With HSE06, we obtain for orthorhombic SnLa2O5 (Pnma, #62) a calculated minimum direct band gap of 4.63 eV. With HSE06, we obtain for monoclinic NbSrBaLi3N4 (Cc, #9) a calculated minimum direct band gap of 3.30 eV, a calculated band-gap energy (incl. SOC) of 3.19 eV, a density ρ of 4.39 g/cc and a ΔE vs. competing phases of 11 meV/atom. Calculations on monoclinic Cu7Ba5K7O12 (Cm, #8) with HSE06 yield a calculated minimum direct band gap of 3.27 eV, a density ρ of 4.31 g/cc and a ΔE vs. competing phases of 17 meV/atom. With HSE06, we obtain for Cu2Be13Te14 (R3m) a calculated minimum direct band gap of 2.19 eV. With HSE06, we obtain for triclinic Al6As4O15 (P-1, #2) a calculated minimum direct band gap of 5.52 eV. Calculations on orthorhombic B3ON2F (Pmmn, #59) with r2SCAN+rVV10 yield a calculated minimum direct band gap of 5.68 eV. With HSE06, we obtain for BPH6 (R3) a calculated minimum direct band gap of 7.26 eV. Calculations on rhombohedral VMgS2 (R-3m, #166) with HSE06 yield a calculated minimum direct band gap of 2.96 eV. Calculations on orthorhombic Al6OsRu (Cmmm, #65) with HSE06 yield a calculated minimum direct band gap of 1.30 eV, a density ρ of 5.43 g/cc and a ΔE vs. competing phases of 37 meV/atom. With HSE06, we obtain for monoclinic W2SnBaO8 (P21, #4) a calculated minimum direct band gap of 4.24 eV and a calculated band-gap energy (incl. SOC) of 3.99 eV. With HSE06, we obtain for ZnThN2 (Pnma) a calculated minimum direct band gap of 3.18 eV, a density ρ of 8.94 g/cc and a ΔE vs. competing phases of -37 meV/atom. With HSE06, we obtain for orthorhombic ScLaO3 (Pnma, #62) a calculated minimum direct band gap of 5.87 eV, a calculated band-gap energy (incl. SOC) of 5.85 eV, a density ρ of 5.81 g/cc and a ΔE vs. competing phases of -43 meV/atom. When ScLaO3 (Pnma) is measured, the band gap is 6.0 eV (onset of optical conductivity) and the density is 5.786 g/cm³ (perovskite, from unit-cell volume). Calculations on cubic V2Al3Y3O12 (Ia-3d, #230) with HSE06 yield a calculated minimum direct band gap of 3.19 eV and a calculated band-gap energy (incl. SOC) of 3.19 eV. With HSE06, we obtain for LiCd5As3Se (Ibca) a calculated minimum direct band gap of 0.54 eV. With HSE06, we obtain for zinc-blende CdTe a calculated minimum direct band gap of 1.56 eV and a calculated band-gap energy (incl. SOC) of 1.26 eV. When it is measured, the band gap is 1.47 eV (300 K) and the band gap is 1.44 eV (cubic, direct). With HSE06, we obtain for orthorhombic Ca2OCl2 (Ibam, #72) a calculated minimum direct band gap of 5.72 eV. With HSE06, we obtain for rhombohedral B9C2N9 (R3m, #160) a calculated minimum direct band gap of 4.76 eV. Calculations on cubic TaAg3Se4 (P-43m, #215) with HSE06 yield a calculated minimum direct band gap of 2.98 eV and a density ρ of 5.45 g/cc. Calculations on beta-Lu2Si2O7 with HSE06 yield a calculated minimum direct band gap of 6.54 eV. As measured, it has an optical gap of 7.15 eV (10 K, exciton peak in synchrotron VUV luminescence excitation). Calculations on trigonal CoMgO2 (P3m1, #156) with HSE06 yield a calculated minimum direct band gap of 3.36 eV. With HSE06, we obtain for trigonal ordered Cd0.5Zn0.5O (P3m1, #156) a calculated minimum direct band gap of 1.49 eV. Calculations on monoclinic CdCu2GeO4 (P2/m, #10) with HSE06+D3 yield a calculated minimum direct band gap of 2.24 eV, a calculated band-gap energy (incl. SOC) of 1.86 eV, a density ρ of 6.50 g/cc and a ΔE vs. competing phases of 94 meV/atom. Calculations on monoclinic ordered Hf0.5Zr2.5N4 (P21/m, #11) with r2SCAN yield a calculated minimum direct band gap of 1.44 eV. Calculations on CeHfSbO6 (P-31c) with HSE06 yield a calculated minimum direct band gap of 3.41 eV, a calculated band-gap energy (incl. SOC) of 3.37 eV, a density ρ of 6.98 g/cc and a ΔE vs. competing phases of 24 meV/atom.